Computed values

formula	space group	system	experiment	functional	remark	result
KCuZrS3 (potassium copper zirconium sulfide)	Cmcm, No. 63	-	-	r²SCAN+rVV10	-	static relative permittivity 31.7
Ca2Pd3Sb (calcium palladium antimonide)	R-3m, No. 166	-	-	PBEsol	-	electron-phonon resistivity at 300 K 15.0 micro-ohm cm
CrAl4	Im-3m	no spin	-	r2SCAN	-	mass per unit volume 2.92 g/cm³; atomisation energy per atom 3.52 eV atom⁻¹
SrAlSiH	P-3m1	-	-	HSE06+D3	-	E_form -0.52 eV atom⁻¹
Li2CaGeO4	Pmn21	-	-	G0W0 with spin-orbit coupling	-	computed band gap 7.20 eV
InZnAsTe	R3m, No. 160	-	-	r²SCAN+rVV10	-	computed band gap 0.66 eV
TmAg2AsS4	P2	gap: HSE06, wavelength: 589, thickness: 500	-	PBE with independent particles and HSE06's gap, at 589 nm	4f levels left out	sub-direct-gap refractive index n(589 nm) 3.71; birefringence Δn at 589 nm for a photon energy below the direct gap 0.998
CsPdPtSe3 (cesium palladium platinum selenide)	C2/m, No. 12	gap: own, wavelength: 589, thickness: 500	-	r²SCAN+rVV10	-	birefringence (λ = 589 nm) 0.321
ZnNbVO6	Cm	-	-	HSE06	-	computed direct gap E_g^dir 3.89 eV
NiAs-type BeTe	P63/mmc	(11-20) surface	-	r2SCAN	-	electron work function 5.91 eV
B1 TlCl	-	carriers: electrons	-	a thermal average over PBEsol's bands (fitted to HSE06's, with spin-orbit coupling)	-	conduction-band conductivity mass m*_σ based on HSE06 band energies 0.360 m_0
Li2B4O7	I4_1cd, No. 110	-	volume = 8.89 Å³/atom (diffraction)	r2SCAN	-	atomic volume 9.0 A^3/atom